Computed values

compound; space group; case; theory; remark; result; experiment
W3Pt; No. 223; -; r2SCAN meta-GGA; -; "density ρ 19.76 g/cm^3; average nearest-neighbour interatomic distance 2.577 Å; lattice constant a 5.007 Å; average of the 14 shortest interatomic distances from the W site 2.909 Å"; -
Pb3GeTeSSe2; No. 12; on the lattice of Pb3SnTeSSe2; SOGGA; -; theoretical Eg 0.34 eV; -
Au2ZnSiSe2Te2; No. 5; -; r2SCAN meta-GGA; doubtful; electron band mass 0.25 m_0; -
GaAl2P3; Cc; -1% uniaxial strain along [100]; DFT-LDA; -; atomic volume 20.0 Å³/atom; -
FeIr3; No. 221; +1.6% uniaxial strain along [001]; r2SCAN meta-GGA; -; atomic volume 13.9 Å³/atom; -
Mn2Cu9Sb; P4/mmm; at 1.5 GPa; PET-OMat-S (machine-learned potential); -; atomic volume 13.1 Å³/atom; -
TmZnAl; P63/mmc; -; MACE-MPA-0 (machine-learned potential); -; atomic volume 19.9 Å³/atom; -
Ni5GeSi; No. 123; -; r2SCAN meta-GGA; -; "lattice constant a 3.620 Å; lattice parameter c 6.134 Å; density ρ 8.143 g/cm^3; average nearest-neighbour interatomic distance 2.327 Å; shortest Ni–neighbor distance in the first coordination shell 2.262 Å; maximum distance from Ni to its first-shell neighbors 2.713 Å"; -
RhAgNiAl5; No. 156; at 6 GPa; r2SCAN meta-GGA; -; ΔV/V0 -4.107 %; -
Ba4NiAu; No. 12; -; HSE06 hybrid DFT; -; lowest ω_opt(Γ) (< 0 if imaginary) 36.70 cm⁻¹; -
AgSn2InTe4; No. 74; Imma order with 46% unlike pairs; r2SCAN meta-GGA; -; theoretical Eg 0.00 eV; -
EuCo4As3; P4/mmm; on the lattice of EuCo4P3; r2SCAN meta-GGA; -; total magnetic moment per atom 0.90 μB/atom; -
HgGeTe; No. 12; at 1.5 GPa; MS1; -; atomic volume 27.4 Å³/atom; -
TlSrF3; No. 221; -; DFT (PBEsol); doubtful: two programs disagree under PBEsol; theoretical Eg 4.31 eV; -
Np; No. 129; +3% biaxial strain in the (001) plane; HSE06 hybrid DFT; -; atomic volume 18.3 Å³/atom; unstrained Np (Pnma): volume = 19.22 Å³/atom (diffraction)
o-MAX TiMo2AlC2; -; -; HISS; -; B0 257 GPa; -
VRuCoAl; No. 99; on the lattice of VRuCoGa; r2SCAN meta-GGA; -; B0 207 GPa; -
Pb3SnSe3Te; No. 38; -; MACE-MPA-0 (machine-learned potential); -; heat of formation -0.49 eV per atom; -
CsRb2CdF5; No. 71; -; PET-OMat-S+D3(BJ) (machine-learned potential); -; atomic volume 21.5 Å³/atom; -
Li2TeCl6; No. 162; -; PBEsol+D3(BJ); -; theoretical direct band gap 2.550 eV; -
Ba4Au2AsP; No. 10; -; WC; doubtful; electron band mass 0.22 m_0; -
ZrMn2Pd9; No. 123; -; WC; -; "density of electronic states g(E) within roughly 0.4 eV on either side of the Fermi level 0.738 states/eV per atom; spin polarization around the Fermi energy 11.05 %; largest on-site spin moment 3.842 μB"; -
Hf3Co8Au; No. 160; -; rMS-RPBEl; doubtful: it includes the strain energy of another functional's geometry; heat of formation -0.35 eV per atom; -
Co2NiAg; No. 11; -; r2SCAN meta-GGA; doubtful: it includes the strain energy of another functional's geometry; heat of formation 0.30 eV per atom; -
C6H6BIO2; No. 2; at 0.5 GPa; rVV10; -; electron band mass 1.70 m_0; -
MoNi2Si2; No. 139; -; HSE06 hybrid DFT; doubtful: it includes the strain energy of another functional's geometry; heat of formation -0.42 eV per atom; -
In2AlP3; Imm2; on the lattice of In2AlAs3; AM05; without LO-TO splitting; highest optical phonon frequency at Γ 362 cm⁻¹; -
Cd3Mg3S2Se4; No. 156; -3% uniaxial strain along [11-20]; DFT (PBEsol); -; atomic volume 25.7 Å³/atom; -
Na2BaIrO4; I-4m2; -; HSE06 hybrid DFT; -; total magnetic moment per atom 0.00 μB/atom; -
LiSmPd2P2; P-3m1; +2.4% uniaxial strain along [1-100]; DFT (PBEsol); -; "density of electronic states g(E) within roughly 0.2 eV on either side of the Fermi level 1.692 states/eV per atom; spin polarization around the Fermi energy 71.37 %; largest on-site spin moment 5.316 μB; E_strain 3.024 meV per atom; uniaxial stress (+ tensile, − compressive) 2.517 GPa"; -
MnFe2Pd2Ni7; Pmm2; +3% biaxial strain in the (001) plane, other dimensions held; DFT (PBEsol); -; "density of electronic states g(E) within roughly 0.4 eV on either side of the Fermi level 0.885 states/eV per atom; spin polarization around the Fermi energy -46.48 %; largest on-site spin moment 3.466 μB; mean in-plane normal stress in the tension-positive convention 11.56 GPa"; -
Mg4CdZnS6; No. 10; at 2 GPa; DD-RSH-CAM; -; theoretical direct band gap 3.319 eV; -